Simulation summary

chalcopyrite BCuSe2, Ga_Cu, 1 in 8 by r²SCAN+rVV10 => calculated largest gap near EF 0.354 eV, calculated energy gap between occupied and unoccupied states 0.000 eV
silicon phosphide, P_Si^0 in a sheet, 64-atom cell by PBEsol => calculated largest gap near EF 1.426 eV, calculated energy gap between occupied and unoccupied states 0.000 eV
BaCa3Se4 [P4/mmm] by PBE0 => calculated largest gap near EF 3.523 eV, calculated energy gap between occupied and unoccupied states 3.523 eV
orthorhombic LaScO3 [Pnma], Hf substituting for Sc, 1 in 8 by HSE06 => calculated largest gap near EF 5.686 eV, calculated energy gap between occupied and unoccupied states 0.000 eV; vs observed: undoped LaScO3 (Pnma): band gap = 6.0 eV (onset of optical conductivity)
RbCaH3 [Pm-3m], Y substituting for Ca, 25% Y by mBJ (remark: doubtful: the moment doesn't fit the electron count, so bands are partly filled on this k-mesh) => calculated largest gap near EF 4.260 eV, calculated energy gap between occupied and unoccupied states 0.000 eV
CaP2Zn2 [P-3m1, No. 164], Ca_Zn^0, 30-atom cell by HSE06@PBE => calculated largest gap near EF 1.707 eV, calculated energy gap between occupied and unoccupied states 1.707 eV
Ac2FeN3 [Immm, No. 71], Ti_Fe, 1 in 6 by HISS => calculated largest gap near EF 0.847 eV, calculated energy gap between occupied and unoccupied states 0.847 eV, largest local magnetic moment (spin contribution) 2.805 μ_B
STe7W4 [P1, No. 1], Mo_W (site 1 of 4), 1 in 8 by rVV10 (remark: doubtful: it relaxed to a cell whose proportions differ from the given one's by over 8%) => calculated largest gap near EF 0.530 eV, calculated energy gap between occupied and unoccupied states 0.530 eV
Ge2O8TaY [I-4, No. 82], V_O^0 (site 1 of 2), 24-atom cell by DSH => calculated largest gap near EF 3.932 eV, calculated energy gap between occupied and unoccupied states 3.932 eV
AsGa3P2 [Pmn21, No. 31] by HSE06 => calculated largest gap near EF 2.021 eV, calculated energy gap between occupied and unoccupied states 2.021 eV
NaPbIrH6 [F-43m], Sb substituting for Pb, 1 in 4 by r2SCAN => calculated largest gap near EF 1.196 eV, calculated energy gap between occupied and unoccupied states 0.259 eV
La3NTe3 [C2/m, No. 12] by r2SCAN => calculated largest gap near EF 1.485 eV, calculated energy gap between occupied and unoccupied states 1.485 eV
silver antimonate [C2/m, No. 12] by GW (G0W0@r²SCAN) => calculated largest gap near EF 1.755 eV, calculated energy gap between occupied and unoccupied states 1.755 eV; vs observed: AgSbO3 (phase not stated): band gap = 2.4 eV
silver(III) oxide [Fdd2, No. 43] by HSE06 => calculated largest gap near EF 1.801 eV, calculated energy gap between occupied and unoccupied states 1.801 eV
BeLa3AlS7 [P63], Bi substituting for S (site 1 of 3), 1 in 28 by HSE06 => calculated largest gap near EF 1.158 eV, calculated energy gap between occupied and unoccupied states 0.571 eV, total magnetic moment per cell 1 μ_B, largest local magnetic moment (spin contribution) 0.344 μ_B
InGa3N4 [R3m], Zn substituting for In, 1 in 4 by HSE06 => calculated largest gap near EF 1.736 eV, calculated energy gap between occupied and unoccupied states 0.000 eV; vs observed: InGa3N4 (alloy, P63mc): band gap = 2.55 eV (film, 105 nm, 295 K, optical transmission)